Simulation summary

| formula | space group | case | functional | result | experiment |
|---|---|---|---|---|---|
| VSnS3Se | P3m1 | - | DFT (LDA) | density of electronic states g(E) within roughly 0.2 eV on either side of the Fermi level 0.285 states/eV per atom; spin polarisation in the vicinity of the Fermi level 82.19 %; max. atomic spin moment ms 1.316 μB | - |
| CoPtSi2 | Pm | at p = 6 GPa | DFT-PBEsol | lattice constant a 5.211 Å; lattice parameter b 3.360 Å; lattice parameter c 11.65 Å; theoretical density 10.10 g/cm³; ⟨dNN⟩ 2.287 Å; minimum distance from Pt to its nearest neighbors 2.376 Å | - |
| cubic perovskite TlMnF3 | - | +2.25% strain applied along the [001] axis | PBEsol+U | effective mass of electrons 0.46 m_e | - |
| PtIn2 | Fm-3m | - | DFT-PBEsol | ⟨dNN⟩ 2.755 Å; lattice constant a 6.362 Å; mean bond length between the In site and its 4 nearest neighbours 2.755 Å | a = 6.35 Å (C1 (fluorite or antifluorite type)) |
| CoPd | R-3m | - | AM05 | magnetic moment 1.1 μB per atom | CoPd (phase not stated): saturation moment per atom 1.16 μB |
| antiperovskite Rb3AuO | Pm-3m | - | DFT-PBEsol | theoretical density 4.760 g/cm³; ⟨dNN⟩ 2.962 Å; lattice constant a 5.471 Å; mean bond length between the Rb site and its 2 nearest neighbours 2.735 Å | a = 5.501 Å (diffraction) |
| Zr4Co7Ge6 | Im-3m | +1% strain applied along the [001] axis | MACE-MPA-0 (machine-learned potential) | ΔE vs. the undeformed cell 0.942 meV atom⁻¹; axial stress under uniaxial loading (tensile positive) 2.072 GPa | - |
| CaZrO3 | P3m1 | (0001) plane strained biaxially by +1% | DFT (LDA) | lattice constant a 3.561 Å; lattice parameter c 5.534 Å; theoretical density 4.900 g/cm³; ⟨dNN⟩ 2.127 Å; minimum distance from O to its nearest neighbors 1.972 Å; maximum first-shell bond length around oxygen 2.581 Å | unstrained CaZrO3 (perovskite type, Pnma): density 4.621 g/cm³ (X-ray cell volume) |